r²SCAN gives Mg2PtPd (Fm-3m) (+0.5% uniaxial strain along [111]) a calculated band gap of 0.00 eV.
PBEsol gives CCrNb (P4/nmm) an average volume per atom of 11.3 Å³/atom.
PBEsol predicts that CoFe₂Ni₂ (I4mm) has a cell length a of 2.437 angstrom, a lattice parameter c of 18.08 angstrom, a ρ of 8.913 g/cc and a mean nearest-neighbor separation of 2.433 angstrom.
PBE predicts that Ni₄P₂Si₅V₄ (I4/mmm) has a formation energy per atom of -0.48 eV per atom.
SevenNet-l3i5 (machine-learned potential) gives Ga₄O₃ (P2₁/m) (remark: doubtful: it includes the strain energy of another functional's geometry) a formation energy per atom of -1.03 eV per atom.
PBEsol predicts that cubic LaAlO3 (Pm-3m) has an average volume per atom of 10.7 Å³/atom. In the lab, it shows a volume of 11.11 Å³/atom (diffraction).
PW91 gives ordered W₀.₅Mo₀.₅N (P3̄m1) (+4.5% shear deformation between [0001] and [11̄00]) a mean density of states in a window of roughly ±0.2 eV centred on EF of 0.460 states/eV per atom and a mean Fermi speed of 7.008 10⁵ m/s.
EAM (force field) predicts that AgAlCuPt (Pmmm) (+1.6% uniaxial strain parallel to [010]) (remark: doubtful: it relaxed to a cell whose proportions differ from the given one's by over 8%) has an average volume per atom of 14.7 Å³/atom.
PET-MAD-S 1.6 (machine-learned potential) gives ordered Si₀.₅Ge₀.₂₅Sn₀.₂₅ (P4̄m2) ((110)-plane biaxial strain: +1%) an average volume per atom of 24.6 Å³/atom.
LDA predicts that HfN₃TiZr (P3m1) has a mean density of states in a window of roughly ±0.2 eV centred on EF of 0.327 states/eV per atom.
GFN1-xTB (tight binding) gives MoS₄Se₄W₃ (Cm) (+3% shear deformation between [001] and [010]) a strain energy of 3.790 meV per atom and a stress in shear of 2.248 GPa.
PBE+D3(BJ) predicts that Hf3TiS8 (P2/m) (remark: doubtful) has an effective mass of electrons of 0.67 m₀.
PBE gives LiNiP3O9 (R3) a formation energy per atom of -1.95 eV per atom.
PBEsol gives K₂NbO₆Ta (R3m) (remark: doubtful) a mh* (harmonic average over directions) of 1.458 m₀.
LDA (VWN) predicts that ordered AlSe₀.₇₅S₀.₂₅ (P3m1) has a calculated band gap of 1.14 eV.
PBE predicts that orthorhombic HNaO (P21/m starting geometry) has a calculated band gap of 2.87 eV.